Simulation summary

Crystal & Space group & Case & lab value & Method & Computed band gap [eV] \\
\hline
brownmillerite Sr$_2$In$_2$O$_5$ & Ima2 & ε$_{biax}$ = -0.8% in the (100) plane & - & hybrid DFT (HSE06) & 2.27 \\
cristobalite-type GeO$_2$ & P4$_1$2$_1$2 & ε$_{biax}$ = +2.4% in the (100) plane & unstrained GeO2 (amorphous): optical gap = 5.6 eV (absorption edge, fused glass) & GLLB-SC & 6.58 \\
C$_4$H$_4$N$_6$O$_5$ & P2$_1$/c & - & optical gap = 2.45 eV (295 K, optical absorption edge) & r²SCAN+D3(BJ) & 1.53 \\
C5 Os1 Se5 & C2/c & - & - & hybrid DFT (HSE06) & 1.71 \\